We ran PET-MAD-S 1.6+D3(BJ) (machine-learned potential) on C6H11NO2 (P-1) (+1.5% uniaxial strain along [010]) (remark: doubtful: a label or description may not fit the structure that was computed) and found that its tension-positive uniaxial stress is 0.115 GPa.
When Sr2NiReO6 (Fm-3m) is calculated with DFT-r2SCAN, the enthalpy of formation is -2.31 eV per atom.
We ran DFT-r2SCAN on tetragonal intermetallic Zr6IrCo (I4/mmm, no. 139) and found that its calculated band-gap energy is 0.00 eV.
Experiment gives Ba2IrO4 (I4/mmm) a band gap of 0.11 eV (film, 295 K, optical absorption edge). When tetragonal barium iridium oxide Ba2IrO4 (I4/mmm, no. 139) (biaxial ε∥ = -0.8%, (100) plane) is calculated with OFR2, the calculated band-gap energy is 0.00 eV.
When monoclinic Sn4HfS8Se2 (C2/m, no. 12) (biaxial ε∥ = -3%, (001) plane) is calculated with rev-vdW-DF2, the E(ε) − E(0) is 11.98 meV per atom and the average in-plane stress (σxx + σyy)/2 (tensile > 0) is -2.781 GPa.
We ran r2SCAN+D3(BJ) on Cu3NO4 (P-3m1) and found that its mass density is 5.665 g/cm³, its mean distance to the closest neighbouring atom is 1.616 angstrom, its unit cell dimension a is 5.987 angstrom, its lattice constant c is 5.074 angstrom and its mean N-site bond distance (CN = 4) is 1.390 angstrom.
When cubic intermetallic PuCo2 (Fd-3m, no. 227) is calculated with PET-OMat-S (machine-learned potential), the minimum optical phonon frequency ω_min at the Γ point (imaginary modes negative) is 74.98 cm-1.
We ran PET-MAD-S 1.6 (machine-learned potential) on Zn3Ga2Se6 (R3) and found that its stiffness matrix element C44 is 22.92 GPa, its isotropic Poisson ratio (VRH) is 0.256, its vL (polycrystal) is 3.924 km s⁻¹, its shear sound speed (polycrystalline) is 2.248 km s⁻¹ and its Debye temperature from elastic wave velocities is 257.9 K.
When orthorhombic intermetallic W2MoCo3 (Pmm2, no. 25) (+2.4% biaxial strain in (010), no Poisson relaxation) is calculated with DFT-r2SCAN, the near-Fermi-level density of states (DOS, window half-width ≈ 0.2 eV) is 1.160 states/eV per atom and the average in-plane stress (σxx + σyy)/2 (tensile > 0) is 12.93 GPa.
Measurements on unstrained Nb3In (Pm-3n) find a band gap of 0 eV (a metal, no gap). When cubic intermetallic Nb3In (Pm-3n, no. 223) (+1.5% [110] uniaxial strain) is calculated with HSEsol, the calculated band-gap energy is 0.00 eV.
We ran TASK on Hg2NBr (P63/mmc) and found that its calculated smallest direct gap is 2.149 eV.
When CaIrCoSi2 (C2) is calculated with DFT-PBEsol, the enthalpy of formation is -0.81 eV per atom.
We ran DFT-PBEsol on o-MAX AlMo2TiC2 and found that its stiffness matrix element C33 is 391.4 GPa, its stiffness matrix element C44 is 163.4 GPa, its isotropic Poisson ratio (VRH) is 0.248, its vL (polycrystal) is 7.905 km s⁻¹, its shear sound speed (polycrystalline) is 4.574 km s⁻¹ and its Debye temperature from elastic wave velocities is 662.5 K.
We ran PBEsol+SOC on Fe2MnPt (Fm-3m) and found that its calculated band-gap energy is 0.00 eV.
When trigonal Cu7MgS5Se3 (P3m1, no. 156) (biaxial ε∥ = +1.5%, (0001) plane) is calculated with DFT-PBEsol, the cell volume per atom is 18.7 Å³ per atom.
We ran DFT-PBEsol on PtCo2 (Fd-3m) and found that its cell volume per atom is 12.0 Å³ per atom.
We ran PET-OMat-S (machine-learned potential) on tetragonal scandium cobalt tin germanide Sc2Co4SnGe (P4/nmm, no. 129) and found that its stiffness matrix element C44 is 82.68 GPa, its isotropic Poisson ratio (VRH) is 0.278, its vL (polycrystal) is 5.606 km s⁻¹, its shear sound speed (polycrystalline) is 3.108 km s⁻¹ and its Debye temperature from elastic wave velocities is 426.6 K.
When tetragonal intermetallic Fe4CoNi15 (P4/mmm, no. 123) (at a pressure of 3 GPa) is calculated with DFT-PBEsol, the near-Fermi-level density of states (DOS, window half-width ≈ 0.4 eV) is 0.983 states/eV per atom, the electron spin polarization in an energy window around EF is -63.71 % and the maximum local spin moment is 2.853 μ_B.
We ran PET-OMat-S (machine-learned potential) on cubic intermetallic Pt7In (Fm-3m, no. 225) (remark: without LO-TO splitting) and found that its maximum zone-center phonon frequency (no LO-TO splitting) is 190 cm-1.
When hexagonal intermetallic Hf6CrSn2 (P-62m, no. 189) is calculated with DFT-r2SCAN, the cell volume per atom is 20.8 Å³ per atom.
When NaCl-type yttrium monoantimonide is calculated with AM05+SOC, the near-Fermi-level density of states (DOS, window half-width ≈ 0.2 eV) is 0.154 states/eV per atom.
When orthorhombic PtTiIr2Ca4N4 (Fmmm, no. 69) is calculated with DFT-PBEsol, the enthalpy of formation is -0.81 eV per atom.
In the lab, unstrained Rb2SnCl6 (Fm-3m) shows an optical gap of 4.42 eV (powder, diffuse reflectance). We ran DFT-PBEsol on vacancy-ordered double perovskite rubidium hexachlorostannate(IV) (constrained to the Cs2SnCl6 lattice) and found that its calculated smallest direct gap is 2.586 eV.
When YRu3B2 (P6/mmm) is measured, the band gap is 0 eV (a metal, no gap). When hexagonal yttrium ruthenium boride YRu3B2 (P6/mmm, no. 191) is calculated with HSE12s, the calculated band-gap energy is 0.00 eV.